1. InAl3N4 (P3m1), -3.6% uniaxial strain along [0001], other dimensions held: HSE06@PBE theoretical electronic band gap 2.90 eV
2. aluminum antimonide, uniaxial strain ∥ [001]: +3%: B3LYP theoretical electronic band gap 2.35 eV; vs measured: unstrained AlSb (zincblende, F-43m): band gap = 1.62 eV
3. Ge11Sn (Cm): PBEsol theoretical electronic band gap 0.00 eV
4. LaYGeI2 (R3m): LDA theoretical electronic band gap 0.18 eV
5. AgYSTe (R3m), in the unit cell of AgInSTe: SCAN theoretical electronic band gap 0.62 eV
6. La3Mn3Al2C2 (P-4m2), at 12 GPa: LDA theoretical electronic band gap 0.00 eV
7. ordered In0.75Ga0.25P (P-4m2), (001) biaxial strain, ε = +0.8%: PBE+D3(BJ)+SOC theoretical electronic band gap 0.65 eV; vs measured: In0.75Ga0.25P (P63mc): band gap = 1.6 eV (nanostructure, 10 K, photoluminescence assigned to band-to-band emission)
8. Sn3Ge3N8 (R3): HSE06@PBE theoretical electronic band gap 1.82 eV